{"compound": "α-Al2O3", "space_group": "R-3c, rhombohedral", "system": "P = 10 GPa", "observed": "Al2O3 (corundum, R-3c) at ambient pressure: highest zone-centre phonon 751 cm⁻¹ (ceramic, Raman backscattering)", "method": "LDA", "remark": "without LO-TO splitting", "highest zone-center phonon frequency [cm⁻¹]": 799}
{"compound": "ZrHfN2", "space_group": "P4/mmm", "method": "PBEsol", "remark": "without LO-TO splitting", "highest zone-center phonon frequency [cm⁻¹]": 526}
{"compound": "La2FeAlO6", "space_group": "R-3, rhombohedral", "method": "PET-OMat-S (machine-learned potential)", "remark": "without LO-TO splitting", "highest zone-center phonon frequency [cm⁻¹]": 598}
{"compound": "TaWSi4", "space_group": "Cmmm, orthorhombic", "system": "-2.25% uniaxial strain parallel to [001]", "method": "PBEsol", "remark": "without LO-TO splitting", "highest zone-center phonon frequency [cm⁻¹]": 415}
{"compound": "WSiC2", "space_group": "P6_3mc, hexagonal", "method": "PET-OMat-S (machine-learned potential)", "remark": "without LO-TO splitting", "highest zone-center phonon frequency [cm⁻¹]": 795}
{"compound": "K2PdC2", "space_group": "P-3m1, trigonal", "observed": "highest zone-centre phonon 1850 cm⁻¹ (powder, Raman)", "method": "PBEsol", "remark": "without LO-TO splitting", "highest zone-center phonon frequency [cm⁻¹]": 1828}
{"compound": "InGaP2", "space_group": "R3m, rhombohedral", "system": "in the InGaAs2 lattice", "observed": "unstrained InGaP2 (alloy, F-43m): highest zone-centre phonon 372 cm⁻¹ (infrared transmission)", "method": "PET-OMAD-S (machine-learned potential)", "remark": "without LO-TO splitting", "highest zone-center phonon frequency [cm⁻¹]": 294}
{"compound": "cubic perovskite BaMoO3", "space_group": "Pm-3m, cubic", "system": "biaxially strained by +3% in the (110) plane", "method": "MACE-MPA-0 (machine-learned potential)", "remark": "without LO-TO splitting", "highest zone-center phonon frequency [cm⁻¹]": 430}